We ran PBEsol on Co4FePtNi12 (space group P-1) (+1% uniaxial strain along [100]) and found that its mean atomic volume is 11 A^3/atom. We ran PET-OMat-S (machine-learned potential) on PbMgBa (space group P4/nmm) and found that its mean atomic volume is 35 A^3/atom. When Cu2Ga2Sr3O5Se2 (space group I4/mmm) (under uniaxial strain of +1% in the [100] direction) is calculated with SevenNet-l3i5 (machine-learned potential), the mean atomic volume is 16 A^3/atom. As measured, LaAlO3 (R-3c) has a volume of 10.85 Å³/atom (diffraction). We ran PBEsol+D3 on rhombohedral LaAlO3 (space group R-3c) and found that its mean atomic volume is 11 A^3/atom. We ran HSEsol on ZnMgRu2Cr (space group Pmmn) (+1.5% biaxial strain parallel to (100)) and found that its mean atomic volume is 14 A^3/atom. When NiPdTi2Si4 (space group Pm) (under uniaxial strain of -1.2% in the [010] direction) is calculated with r2SCAN+rVV10, the mean atomic volume is 14 A^3/atom. When TaN (P-6m2) is measured, the volume is 10.78 Å³/atom (diffraction). When θ-TaN is calculated with PET-OMat-S (machine-learned potential), the mean atomic volume is 11 A^3/atom. When Pb4STe3 (space group R-3m) (ordered R3m structure with 25% unlike-atom pairs) is calculated with r2SCAN, the mean atomic volume is 33 A^3/atom.